DFT results

When MoWHfC3 (P3m1) is calculated with PET-OMAD-S (machine-learned potential) (remark: without LO-TO splitting), the highest-frequency Γ mode without LO–TO splitting is 676 cm-1. When zinc-blende SiGe (F-43m) is calculated with DFT-LDA (remark: without LO-TO splitting), the highest-frequency Γ mode without LO–TO splitting is 418 cm-1. When Si0.5Ge0.5 (diamond-type random alloy, Fd-3m) is measured, the highest zone-centre phonon is 490 cm⁻¹ (film, 300 K, Raman scattering). We ran GGA-PBEsol on rock-salt NaCl (Fm-3m) (+0.75% biaxial strain in the (001) plane) (remark: without LO-TO splitting) and found that its highest-frequency Γ mode without LO–TO splitting is 176 cm-1. As measured, NaCl (Fm-3m) has a highest zone-centre phonon of 164 cm⁻¹ (film, far-infrared transmission). We ran GGA-PBEsol on LaAgSb2 (P4/nmm) (remark: without LO-TO splitting) and found that its highest-frequency Γ mode without LO–TO splitting is 160 cm-1. As measured, it has a highest zone-centre phonon of 151 cm⁻¹ (single crystal, 295 K, Raman).